First-principles data

crystal	space group	case	method	result	measured
Ba₄O₁₂Ru₃Ti	No. 166	at 2.5 GPa	DFT-r2SCAN	lattice parameter along the a axis 5.699 Å; unit-cell edge length c 28.28 Å; ρ 6.840 g/cm^3; mean distance to the closest neighbouring atom 2.153 Å; shortest Ba–neighbor distance in the first coordination shell 2.789 Å; longest Ba–neighbour distance in the first coordination sphere 2.964 Å	-
As₅B₆Sb	No. 6	-	DFT-r2SCAN	lattice parameter along the a axis 5.968 Å; cell parameter along the b axis 3.441 Å; unit-cell edge length c 8.431 Å; ρ 5.382 g/cm^3; mean distance to the closest neighbouring atom 2.079 Å; interaxial angle β in the conventional cell 90.03 °	-
SnGe7C2	I-4m2	-	DFT-r2SCAN	lattice parameter along the a axis 3.727 Å; unit-cell edge length c 27.58 Å; ρ 5.645 g/cm^3; mean distance to the closest neighbouring atom 2.256 Å; shortest Ge–neighbor distance in the first coordination shell 2.126 Å; longest Ge–neighbour distance in the first coordination sphere 2.391 Å	-
Pd	No. 229	-	DFT-r2SCAN	lattice parameter along the a axis 3.113 Å; ρ 11.72 g/cm^3; mean distance to the closest neighbouring atom 2.696 Å; shortest Pd–X distance (X any atom) 2.696 Å	Pd (cubic, Fm-3m): density = 12.02 g/cm³ (293 K)
ScSb3Se4TeS	Pm	-	HSE06+D3	lattice parameter along the a axis 7.025 Å; cell parameter along the b axis 3.968 Å; unit-cell edge length c 10.15 Å; ρ 5.336 g/cm^3; mean distance to the closest neighbouring atom 2.671 Å; interaxial angle β in the conventional cell 103.1 °	-
IrNi₅	No. 65	-	DFT-PBEsol	lattice parameter along the a axis 3.545 Å; cell parameter along the b axis 10.55 Å; unit-cell edge length c 3.551 Å; ρ 12.14 g/cm^3; mean distance to the closest neighbouring atom 2.478 Å	-
Cu₄MgP₂	No. 166	-	DFT-r2SCAN	lattice parameter along the a axis 3.965 Å; unit-cell edge length c 21.04 Å; ρ 5.922 g/cm^3; mean distance to the closest neighbouring atom 2.387 Å; shortest Mg–neighbor distance in the first coordination shell 2.821 Å; longest Mg–neighbour distance in the first coordination sphere 3.017 Å	-
Mn₃Pd₅	No. 10	-	DFT-PBEsol	lattice parameter along the a axis 5.400 Å; cell parameter along the b axis 3.884 Å; unit-cell edge length c 5.401 Å; ρ 10.23 g/cm^3; mean distance to the closest neighbouring atom 2.665 Å; interaxial angle β in the conventional cell 92.50 °	-
In₃Pd₂PtTi₃	No. 189	-	DFT-r2SCAN	lattice parameter along the a axis 7.632 Å; unit-cell edge length c 3.137 Å; ρ 9.401 g/cm^3; mean distance to the closest neighbouring atom 2.765 Å; shortest Pd–neighbor distance in the first coordination shell 2.712 Å; longest Pd–neighbour distance in the first coordination sphere 3.137 Å	-
BaLa2Co	R-3m	-	DFT-PBEsol	lattice parameter along the a axis 4.033 Å; unit-cell edge length c 29.58 Å; ρ 5.667 g/cm^3; mean distance to the closest neighbouring atom 3.061 Å	-
MgGaSiN3	Cc	+2% biaxial strain in the (001) plane	DFT-HSE06	lattice parameter along the a axis 9.689 Å; cell parameter along the b axis 5.601 Å; unit-cell edge length c 4.918 Å; ρ 4.085 g/cm^3; mean distance to the closest neighbouring atom 1.839 Å; shortest Si–neighbor distance in the first coordination shell 1.731 Å	-
AlCsS₂	No. 15	-	DFT-HSE06	lattice parameter along the a axis 7.638 Å; cell parameter along the b axis 12.45 Å; unit-cell edge length c 5.790 Å; ρ 2.914 g/cm^3; mean distance to the closest neighbouring atom 2.618 Å; interaxial angle β in the conventional cell 112.0 °	-
BaScAlO4	Imma	-	DFT-HSE06	lattice parameter along the a axis 6.221 Å; cell parameter along the b axis 6.656 Å; unit-cell edge length c 9.183 Å; ρ 4.773 g/cm^3; mean distance to the closest neighbouring atom 2.068 Å	-
BrCs₂F₆Fe	No. 139	-2.4% uniaxial strain along [110]	DFT-r2SCAN	lattice parameter along the a axis 6.972 Å; unit-cell edge length c 8.074 Å; ρ 4.364 g/cm^3; mean distance to the closest neighbouring atom 2.182 Å; shortest Cs–neighbor distance in the first coordination shell 3.215 Å; longest Cs–neighbour distance in the first coordination sphere 3.486 Å	-
CaCl₆CsSb	No. 149	+1% biaxial strain in the (0001) plane	DFT-HSE06	lattice parameter along the a axis 7.179 Å; unit-cell edge length c 7.557 Å; ρ 2.498 g/cm^3; mean distance to the closest neighbouring atom 2.772 Å; shortest Sb–neighbor distance in the first coordination shell 2.664 Å; longest Sb–neighbour distance in the first coordination sphere 2.664 Å	-
LaPdZn	Pnma	-1% uniaxial strain along [001]	DFT-r2SCAN	lattice parameter along the a axis 7.194 Å; cell parameter along the b axis 4.465 Å; unit-cell edge length c 8.033 Å; ρ 7.999 g/cm^3; mean distance to the closest neighbouring atom 2.780 Å; shortest Zn–neighbor distance in the first coordination shell 2.689 Å	-
alpha-MoNiO₄	-	+1.6% biaxial strain in the (100) plane	DFT-HSE06	lattice parameter along the a axis 9.501 Å; cell parameter along the b axis 8.925 Å; unit-cell edge length c 7.752 Å; ρ 4.868 g/cm^3; mean distance to the closest neighbouring atom 1.825 Å; shortest Ni–neighbor distance in the first coordination shell 2.010 Å	MoNiO4 (C2/m): a = 9.592, b = 8.755, c = 7.655 Å (powder, X-ray diffraction, on the paper's own axes)
Au₅Mn₂	No. 12	spins ferromagnetic	DFT-r2SCAN	lattice parameter along the a axis 9.244 Å; cell parameter along the b axis 3.923 Å; unit-cell edge length c 6.562 Å; ρ 15.40 g/cm^3; mean distance to the closest neighbouring atom 2.813 Å; interaxial angle β in the conventional cell 97.23 °	-
Au₂Co₂GaSb	No. 187	-	DFT-PBEsol	lattice parameter along the a axis 4.259 Å; unit-cell edge length c 5.699 Å; ρ 13.04 g/cm^3; mean distance to the closest neighbouring atom 2.550 Å	-
ordered Cd₀.₆Zn₀.₄Se₀.₈Te₀.₂	No. 44	-	DFT-r2SCAN	lattice parameter along the a axis 4.243 Å; cell parameter along the b axis 21.56 Å; unit-cell edge length c 5.965 Å; ρ 5.547 g/cm^3; mean distance to the closest neighbouring atom 2.552 Å	-
Y4BiSb3	Cmmm	at 4 GPa	DFT-r2SCAN	lattice parameter along the a axis 8.660 Å; cell parameter along the b axis 12.24 Å; unit-cell edge length c 4.324 Å; ρ 6.737 g/cm^3; mean distance to the closest neighbouring atom 3.050 Å; shortest Sb–neighbor distance in the first coordination shell 3.040 Å	-
PX-phase O₃PbTi	-	at 15 GPa	DFT-r2SCAN	lattice parameter along the a axis 11.56 Å; unit-cell edge length c 3.769 Å; ρ 7.998 g/cm^3; mean distance to the closest neighbouring atom 1.896 Å; shortest O–neighbor distance in the first coordination shell 1.763 Å; longest O–neighbour distance in the first coordination sphere 1.935 Å	O3PbTi (I4/m) at ambient pressure: a = 12.385, c = 3.82 Å (293 K, synchrotron powder diffraction); O3PbTi (P4mm) at ambient pressure: density = 7.9 g/cm³ (single crystal)
CoCu	P-3m1	at 15 GPa	DFT-PBEsol	lattice parameter along the a axis 2.425 Å; unit-cell edge length c 11.96 Å; ρ 10.01 g/cm^3; mean distance to the closest neighbouring atom 2.403 Å; shortest Co–neighbor distance in the first coordination shell 2.381 Å; longest Co–neighbour distance in the first coordination sphere 2.462 Å	-
HfI₂O	No. 160	-	HSE06+D3	lattice parameter along the a axis 3.682 Å; unit-cell edge length c 24.51 Å; ρ 7.760 g/cm^3; mean distance to the closest neighbouring atom 2.602 Å; shortest O–neighbor distance in the first coordination shell 2.126 Å; longest O–neighbour distance in the first coordination sphere 2.126 Å	-
CrMoSb₄	No. 8	+2.4% biaxial strain in the (001) plane	DFT-r2SCAN	lattice parameter along the a axis 10.37 Å; cell parameter along the b axis 3.801 Å; unit-cell edge length c 8.173 Å; ρ 7.782 g/cm^3; mean distance to the closest neighbouring atom 2.813 Å; shortest Cr–neighbor distance in the first coordination shell 2.755 Å	-
AuIn₄La₁₂Pd	No. 189	-	DFT-r2SCAN	lattice parameter along the a axis 9.093 Å; unit-cell edge length c 8.058 Å; ρ 6.992 g/cm^3; mean distance to the closest neighbouring atom 3.234 Å	-
Co₃Mo₂Si₄	No. 44	+1.2% biaxial strain in the (001) plane	DFT-r2SCAN	lattice parameter along the a axis 3.893 Å; cell parameter along the b axis 11.73 Å; unit-cell edge length c 5.413 Å; ρ 6.465 g/cm^3; mean distance to the closest neighbouring atom 2.354 Å; shortest Mo–neighbor distance in the first coordination shell 2.366 Å	-
BCo	No. 141	+1% biaxial strain in the (001) plane	DFT-r2SCAN	lattice parameter along the a axis 2.959 Å; unit-cell edge length c 14.14 Å; ρ 7.485 g/cm^3; mean distance to the closest neighbouring atom 1.916 Å; shortest B–neighbor distance in the first coordination shell 1.805 Å; longest B–neighbour distance in the first coordination sphere 1.805 Å	unstrained BCo (Pnma): density = 7.25 g/cm³ (291 K)
TiAu4	I4/m	-	DFT-r2SCAN	lattice parameter along the a axis 6.525 Å; unit-cell edge length c 3.981 Å; ρ 16.37 g/cm^3; mean distance to the closest neighbouring atom 2.809 Å	a = 6.485, c = 4.002 Å (tI10)
VPdAu	Pmmm	-	DFT-r2SCAN	lattice parameter along the a axis 2.811 Å; cell parameter along the b axis 3.830 Å; unit-cell edge length c 8.346 Å; ρ 13.10 g/cm^3; mean distance to the closest neighbouring atom 2.720 Å; shortest Pd–neighbor distance in the first coordination shell 2.674 Å	-
O₄WY	No. 88	at 12 GPa	DFT-r2SCAN	lattice parameter along the a axis 5.114 Å; unit-cell edge length c 10.54 Å; ρ 8.113 g/cm^3; mean distance to the closest neighbouring atom 1.925 Å; dilatation ΔV/V -7.936 %	-
CGe₄SiSn₄	No. 1	-1% biaxial strain in the (001) plane	DFT-r2SCAN	lattice parameter along the a axis 5.727 Å; cell parameter along the b axis 6.919 Å; unit-cell edge length c 7.092 Å; ρ 5.670 g/cm^3; mean distance to the closest neighbouring atom 2.296 Å; shortest Ge–neighbor distance in the first coordination shell 2.404 Å	-